DFT results

1. KAu2Bi in Cmcm: r2SCAN+rVV10 highest vibration at Γ, without the longitudinal shift 154 cm⁻¹, lowest optical vibration 3 cm⁻¹, frequency of K in step with its own copies 101 cm⁻¹
2. Ga2OF2 in #15: r2SCAN+rVV10 highest vibration at Γ, without the longitudinal shift 883 cm⁻¹, strongest Raman line between 120 and 400 cm⁻¹ 245 cm⁻¹, scattering efficiency of the strongest Raman line between 120 and 400 cm⁻¹ 111.5 10⁻⁹ per cm and steradian, scattering efficiency of all the Raman lines between 120 and 400 cm⁻¹, longitudinal ones aside 299.9 10⁻⁹ per cm and steradian, share of the strongest Raman line between 120 and 400 cm⁻¹ in the spectrum's area 21 %
3. LuHg8Ga in #166: r2SCAN meta-GGA highest vibration at Γ, without the longitudinal shift 102 cm⁻¹, lowest optical vibration -11 cm⁻¹
4. TlSn2F7 in #149: r2SCAN+rVV10 highest vibration at Γ, without the longitudinal shift 562 cm⁻¹, strongest Raman line between 120 and 400 cm⁻¹ 196 cm⁻¹, scattering efficiency of the strongest Raman line between 120 and 400 cm⁻¹ 310.9 10⁻⁹ per cm and steradian, scattering efficiency of all the Raman lines between 120 and 400 cm⁻¹, longitudinal ones aside 566.5 10⁻⁹ per cm and steradian, share of the strongest Raman line between 120 and 400 cm⁻¹ in the spectrum's area 26 %
5. Ca2OsH6 in #225: r2SCAN meta-GGA highest vibration at Γ, without the longitudinal shift 1972 cm⁻¹, lowest optical vibration 171 cm⁻¹, frequency of H in step with its own copies 1221 cm⁻¹
6. CaCu2Zn3 in #191: r2SCAN meta-GGA highest vibration at Γ, without the longitudinal shift 244 cm⁻¹, lowest optical vibration 100 cm⁻¹, frequency of Ca in step with its own copies 170 cm⁻¹
7. α-RbN3: r2SCAN+rVV10 highest vibration at Γ, without the longitudinal shift 2104 cm⁻¹, scattering efficiency of the strongest Raman line between 120 and 400 cm⁻¹ 394.5 10⁻⁹ per cm and steradian, scattering efficiency of all the Raman lines between 120 and 400 cm⁻¹, longitudinal ones aside 773.1 10⁻⁹ per cm and steradian, share of the strongest Raman line between 120 and 400 cm⁻¹ in the spectrum's area 39 % [expt.: highest zone-centre phonon = 2008 cm⁻¹ (infrared)]
8. BeSeO4 in I-4: r2SCAN meta-GGA highest vibration at Γ, without the longitudinal shift 906 cm⁻¹, strongest Raman line between 120 and 400 cm⁻¹ 398 cm⁻¹, scattering efficiency of the strongest Raman line between 120 and 400 cm⁻¹ 74.4 10⁻⁹ per cm and steradian, scattering efficiency of all the Raman lines between 120 and 400 cm⁻¹, longitudinal ones aside 122.5 10⁻⁹ per cm and steradian, share of the strongest Raman line between 120 and 400 cm⁻¹ in the spectrum's area 16 %
9. Mg2CdCl6 in P-31m: r2SCAN+rVV10 highest vibration at Γ, without the longitudinal shift 315 cm⁻¹, strongest Raman line between 120 and 400 cm⁻¹ 243 cm⁻¹, scattering efficiency of the strongest Raman line between 120 and 400 cm⁻¹ 158.3 10⁻⁹ per cm and steradian, scattering efficiency of all the Raman lines between 120 and 400 cm⁻¹, longitudinal ones aside 183.0 10⁻⁹ per cm and steradian, share of the strongest Raman line between 120 and 400 cm⁻¹ in the spectrum's area 86 %
10. C2H12B10 in #12: r2SCAN+rVV10 highest vibration at Γ, without the longitudinal shift 3192 cm⁻¹, strongest Raman line between 700 and 1400 cm⁻¹ 788 cm⁻¹, scattering efficiency of the strongest Raman line between 700 and 1400 cm⁻¹ 153.3 10⁻⁹ per cm and steradian, scattering efficiency of all the Raman lines between 700 and 1400 cm⁻¹, longitudinal ones aside 327.3 10⁻⁹ per cm and steradian, share of the strongest Raman line between 700 and 1400 cm⁻¹ in the spectrum's area 18 %
11. K2CaMgH6 in #225: r2SCAN meta-GGA highest vibration at Γ, without the longitudinal shift 1426 cm⁻¹, strongest Raman line between 700 and 1400 cm⁻¹ 1143 cm⁻¹, scattering efficiency of the strongest Raman line between 700 and 1400 cm⁻¹ 14.0 10⁻⁹ per cm and steradian, scattering efficiency of all the Raman lines between 700 and 1400 cm⁻¹, longitudinal ones aside 15.6 10⁻⁹ per cm and steradian, share of the strongest Raman line between 700 and 1400 cm⁻¹ in the spectrum's area 79 %
12. KRu2P2 in I4/mmm: r2SCAN+rVV10 highest vibration at Γ, without the longitudinal shift 383 cm⁻¹, lowest optical vibration 106 cm⁻¹, frequency of K in step with its own copies 114 cm⁻¹
13. ZnMoO4·H2O in #2: r2SCAN meta-GGA highest vibration at Γ, without the longitudinal shift 3664 cm⁻¹, strongest Raman line between 700 and 1400 cm⁻¹ 956 cm⁻¹, scattering efficiency of the strongest Raman line between 700 and 1400 cm⁻¹ 302.9 10⁻⁹ per cm and steradian, scattering efficiency of all the Raman lines between 700 and 1400 cm⁻¹, longitudinal ones aside 471.3 10⁻⁹ per cm and steradian, share of the strongest Raman line between 700 and 1400 cm⁻¹ in the spectrum's area 29 %
14. NaLuHg2O4 in C2/m: r2SCAN meta-GGA highest vibration at Γ, without the longitudinal shift 697 cm⁻¹, frequency of the strongest Raman line 697 cm⁻¹, scattering efficiency of the strongest Raman line above 50 cm⁻¹ 1362.6 10⁻⁹ per cm and steradian, scattering efficiency of all the Raman lines above 50 cm⁻¹, longitudinal ones aside 2035.1 10⁻⁹ per cm and steradian, share of the strongest Raman line in the area of all above 50 cm⁻¹, longitudinal ones aside 67 %
15. GeBrF in #14: r2SCAN+rVV10 highest vibration at Γ, without the longitudinal shift 441 cm⁻¹, strongest Raman line between 120 and 400 cm⁻¹ 202 cm⁻¹, scattering efficiency of the strongest Raman line between 120 and 400 cm⁻¹ 1107.2 10⁻⁹ per cm and steradian, scattering efficiency of all the Raman lines between 120 and 400 cm⁻¹, longitudinal ones aside 1624.6 10⁻⁹ per cm and steradian, share of the strongest Raman line between 120 and 400 cm⁻¹ in the spectrum's area 42 %
16. OsSe2 in Pnnm: r2SCAN+rVV10 highest vibration at Γ, without the longitudinal shift 309 cm⁻¹
17. BaTeCl6 in #148: r2SCAN+rVV10 highest vibration at Γ, without the longitudinal shift 290 cm⁻¹, strongest Raman line between 120 and 400 cm⁻¹ 150 cm⁻¹, scattering efficiency of the strongest Raman line between 120 and 400 cm⁻¹ 669.0 10⁻⁹ per cm and steradian, scattering efficiency of all the Raman lines between 120 and 400 cm⁻¹, longitudinal ones aside 1893.8 10⁻⁹ per cm and steradian, share of the strongest Raman line between 120 and 400 cm⁻¹ in the spectrum's area 33 %
18. LaTiO3F in #62: r2SCAN meta-GGA highest vibration at Γ, without the longitudinal shift 868 cm⁻¹, scattering efficiency of the strongest Raman line between 120 and 400 cm⁻¹ 136.5 10⁻⁹ per cm and steradian, scattering efficiency of all the Raman lines between 120 and 400 cm⁻¹, longitudinal ones aside 722.8 10⁻⁹ per cm and steradian, share of the strongest Raman line between 120 and 400 cm⁻¹ in the spectrum's area 10 %
19. Cs2ThCl6 in #225: r2SCAN+rVV10 highest vibration at Γ, without the longitudinal shift 308 cm⁻¹, strongest Raman line between 120 and 400 cm⁻¹ 124 cm⁻¹, scattering efficiency of the strongest Raman line between 120 and 400 cm⁻¹ 238.2 10⁻⁹ per cm and steradian, scattering efficiency of all the Raman lines between 120 and 400 cm⁻¹, longitudinal ones aside 336.6 10⁻⁹ per cm and steradian, share of the strongest Raman line between 120 and 400 cm⁻¹ in the spectrum's area 71 %
20. NaPdH3 in #221: r2SCAN meta-GGA highest vibration at Γ, without the longitudinal shift 1377 cm⁻¹, lowest optical vibration 172 cm⁻¹, frequency of H in step with its own copies 1022 cm⁻¹
21. KLu2F7 in #65: r2SCAN meta-GGA highest vibration at Γ, without the longitudinal shift 536 cm⁻¹, frequency of the strongest Raman line 112 cm⁻¹, scattering efficiency of the strongest Raman line above 50 cm⁻¹ 8.9 10⁻⁹ per cm and steradian, scattering efficiency of all the Raman lines above 50 cm⁻¹, longitudinal ones aside 27.4 10⁻⁹ per cm and steradian, share of the strongest Raman line in the area of all above 50 cm⁻¹, longitudinal ones aside 32 %
22. KSnCl3 in #161: r2SCAN+rVV10 highest vibration at Γ, without the longitudinal shift 259 cm⁻¹, scattering efficiency of the strongest Raman line between 120 and 400 cm⁻¹ 805.4 10⁻⁹ per cm and steradian, scattering efficiency of all the Raman lines between 120 and 400 cm⁻¹, longitudinal ones aside 2609.0 10⁻⁹ per cm and steradian, share of the strongest Raman line between 120 and 400 cm⁻¹ in the spectrum's area 12 %
23. Rb2PdO2 in #71: r2SCAN meta-GGA highest vibration at Γ, without the longitudinal shift 505 cm⁻¹, frequency of the strongest infrared line 432 cm⁻¹, share of the strongest infrared line in the strength of all 68 %, strength of the strongest infrared line 1351 km/mol per formula unit, strength per volume of all the infrared lines 22.18 km/mol per Å³
24. kyawthuite (BiSbO4): r2SCAN meta-GGA highest vibration at Γ, without the longitudinal shift 774 cm⁻¹, strongest Raman line between 700 and 1400 cm⁻¹ 774 cm⁻¹, scattering efficiency of the strongest Raman line between 700 and 1400 cm⁻¹ 17.2 10⁻⁹ per cm and steradian, scattering efficiency of all the Raman lines between 700 and 1400 cm⁻¹, longitudinal ones aside 27.9 10⁻⁹ per cm and steradian, share of the strongest Raman line between 700 and 1400 cm⁻¹ in the spectrum's area 1 % [expt.: highest zone-centre phonon = 783 cm⁻¹ (powder, Raman)]
25. K3PtH6 in #65: r2SCAN meta-GGA highest vibration at Γ, without the longitudinal shift 2180 cm⁻¹, lowest optical vibration 45 cm⁻¹, frequency of H in step with its own copies 1187 cm⁻¹
26. ScRh4Ge2 in #136: r2SCAN meta-GGA highest vibration at Γ, without the longitudinal shift 298 cm⁻¹, lowest optical vibration 62 cm⁻¹, frequency of Sc in step with its own copies 124 cm⁻¹
27. AlSCl in #31: r2SCAN+rVV10 highest vibration at Γ, without the longitudinal shift 563 cm⁻¹, strongest Raman line between 120 and 400 cm⁻¹ 246 cm⁻¹, scattering efficiency of the strongest Raman line between 120 and 400 cm⁻¹ 292.3 10⁻⁹ per cm and steradian, scattering efficiency of all the Raman lines between 120 and 400 cm⁻¹, longitudinal ones aside 340.0 10⁻⁹ per cm and steradian, share of the strongest Raman line between 120 and 400 cm⁻¹ in the spectrum's area 53 %
28. B20 NiSi in #198: r2SCAN meta-GGA highest vibration at Γ, without the longitudinal shift 389 cm⁻¹, lowest optical vibration 122 cm⁻¹, root-mean-square frequency of the vibrations 250 cm⁻¹ [expt.: NiSi (Pnma): highest zone-centre phonon = 398 cm⁻¹ (film, Raman scattering at room temperature)]
29. LiCaSc2C4 in #71: r2SCAN meta-GGA highest vibration at Γ, without the longitudinal shift 1328 cm⁻¹, lowest optical vibration 153 cm⁻¹, root-mean-square frequency of the vibrations 494 cm⁻¹
30. GaPH2Br2 in Imm2: r2SCAN meta-GGA highest vibration at Γ, without the longitudinal shift 2461 cm⁻¹, strongest Raman line between 120 and 400 cm⁻¹ 231 cm⁻¹, scattering efficiency of the strongest Raman line between 120 and 400 cm⁻¹ 437.5 10⁻⁹ per cm and steradian, scattering efficiency of all the Raman lines between 120 and 400 cm⁻¹, longitudinal ones aside 630.3 10⁻⁹ per cm and steradian, share of the strongest Raman line between 120 and 400 cm⁻¹ in the spectrum's area 27 %
31. tetragonal LaOCl: r2SCAN meta-GGA highest vibration at Γ, without the longitudinal shift 464 cm⁻¹, strongest Raman line between 120 and 400 cm⁻¹ 318 cm⁻¹, scattering efficiency of the strongest Raman line between 120 and 400 cm⁻¹ 145.1 10⁻⁹ per cm and steradian, scattering efficiency of all the Raman lines between 120 and 400 cm⁻¹, longitudinal ones aside 259.2 10⁻⁹ per cm and steradian, share of the strongest Raman line between 120 and 400 cm⁻¹ in the spectrum's area 33 %
32. VMoH4 in #123: r2SCAN meta-GGA highest vibration at Γ, without the longitudinal shift 1353 cm⁻¹, lowest optical vibration 201 cm⁻¹, frequency of H in step with its own copies 1229 cm⁻¹